{"formula": "Sn4C9Si3", "sg": "P3m1", "case": "at 6 GPa", "xc": "rVV10", "change in volume [%]": -6.265}
{"formula": "ordered Sc0.5Al0.5N", "sg": "R-3m, No. 166", "case": "(10-10) biaxial strain, ε = -0.5%", "xc": "DFT (PBE)", "remark": "doubtful: it includes the strain energy of another functional's geometry", "energy relative to the unstrained cell [meV/atom]": 3.738}
{"formula": "GeSSe", "case": "2D slab", "xc": "DFT (PBEsol)", "remark": "doubtful", "work function [eV]": 5.87}
{"formula": "sodium disilicate", "sg": "Ccc2, No. 37", "case": "(001) biaxial strain, ε = -0.5%", "xc": "r2SCAN meta-GGA", "remark": "doubtful", "hole mass (harmonic mean over directions) [m_e]": 3.943}
{"formula": "Zn3SSe2", "sg": "I-4m2, No. 119", "xc": "r2SCAN meta-GGA", "remark": "without LO-TO splitting", "highest zone-center phonon [cm-1]": 299}
{"formula": "HfNbN2", "sg": "P4/mmm", "xc": "DFT (PBEsol)", "volume [Å³/atom]": 10.9}
{"formula": "MoW2O9", "sg": "Cmmm, No. 65", "case": "+2.4% uniaxial strain parallel to [010]", "xc": "DFT (PBEsol)", "remark": "doubtful: the gap is so narrow that the bands may be inverted", "electron effective mass [m_e]": 0.22}
{"formula": "rock-salt yttrium nitride", "sg": "Fm-3m, No. 225", "xc": "WC", "shear modulus (Hill average) [GPa]": 132.3, "Young's modulus (Hill average) [GPa]": 317.0, "elastic constant C11 [GPa]": 359.0, "elastic constant C12 [GPa]": 82.89, "elastic constant C44 [GPa]": 128.6}
{"formula": "BiRuTi2O6", "sg": "R3", "xc": "AM05", "density of states within about 0.2 eV of the Fermi level [states/eV per atom]": 0.335}
{"formula": "WMoS2Se2", "sg": "P-3m1", "case": "+1% uniaxial strain along [1-100]", "xc": "GFN1-xTB (tight binding)", "remark": "doubtful: it relaxed to a cell whose proportions differ from the given one's by over 8%", "volume [Å³/atom]": 18.4}
{"formula": "SnGe2O6", "sg": "C222, No. 21", "case": "using the SnSi2O6 cell parameters", "xc": "DFT (PBE)", "calculated smallest direct gap [eV]": 3.021}
{"formula": "Hf2ZrTiSi4", "sg": "Pmm2", "xc": "DFT (PBEsol)", "lattice constant a [Å]": 3.760, "lattice constant b [Å]": 7.515, "lattice constant c [Å]": 4.714, "density [g/cm³]": 7.585, "mean distance to the nearest neighbour [Å]": 2.651}
{"formula": "Ga2Ca", "sg": "I41/amd, No. 141", "xc": "DFT (PBE)", "remark": "doubtful: it includes the strain energy of another functional's geometry", "energy relative to the R-3m structure [meV/atom]": -120.2}
{"formula": "VNbO4", "sg": "Cmmm, No. 65", "xc": "DFT (PBEsol)", "magnetic moment [μB/atom]": 0.30}
{"formula": "Al12MoNbTi2", "sg": "Pmmm, No. 47", "case": "ε_biax = -1.5% in the (100) plane, all other strains zero", "xc": "DFT (PBEsol)", "density of states within about 0.4 eV of the Fermi level [states/eV per atom]": 0.300, "energy relative to the unstrained cell [meV/atom]": 7.077, "mean in-plane stress, positive in tension [GPa]": -4.830}
{"formula": "germanium-I", "xc": "WC", "remark": "without LO-TO splitting", "highest zone-center phonon [cm-1]": 286, "lab value": "highest zone-centre phonon 300.6 cm⁻¹ (diamond, Raman)"}
{"formula": "monoclinic Nb6C5", "sg": "C2/m, No. 12", "case": "(001) biaxial strain, ε = -1.2%", "xc": "DFT (PBEsol)", "volume [Å³/atom]": 11.7, "lab value": "unstrained Nb6C5 (C2/m): volume 12.00 Å³/atom (diffraction)"}
{"formula": "InSc5N6", "sg": "P-3m1, No. 164", "xc": "PET-OMAD-S (machine-learned potential)", "bulk modulus [GPa]": 196}
{"formula": "PdCoFe", "sg": "Imm2, No. 44", "xc": "EAM (force field)", "shear modulus (Hill average) [GPa]": 50.32, "Young's modulus (Hill average) [GPa]": 137.6, "Poisson's ratio (Hill average)": 0.367, "longitudinal speed of sound in a polycrystal [km/s]": 4.976, "transverse speed of sound in a polycrystal [km/s]": 2.281, "elastic Debye temperature [K]": 328.4}
{"formula": "NiMo", "sg": "P4/mmm, No. 123", "xc": "WC", "remark": "doubtful: it includes the strain energy of another functional's geometry", "formation energy [eV/atom]": -0.01}
{"formula": "NiFeMn", "sg": "P3m1, No. 156", "xc": "DFT (PBE)", "formation energy [eV/atom]": 0.12}
{"formula": "SnTiO4", "sg": "I-4m2, No. 119", "xc": "DFT (PBE)", "formation energy [eV/atom]": -2.29}
{"formula": "AlCoLa2O6", "sg": "P4/mmm, No. 123", "xc": "DFT (PBEsol)", "magnetic moment [μB/atom]": 0.12}
{"formula": "Al2InSc3N6", "sg": "Cm, No. 8", "xc": "DFT (PBEsol)", "remark": "doubtful", "mean electronic relative permittivity": 8.568, "long-wavelength refractive index (mean over directions)": 2.927}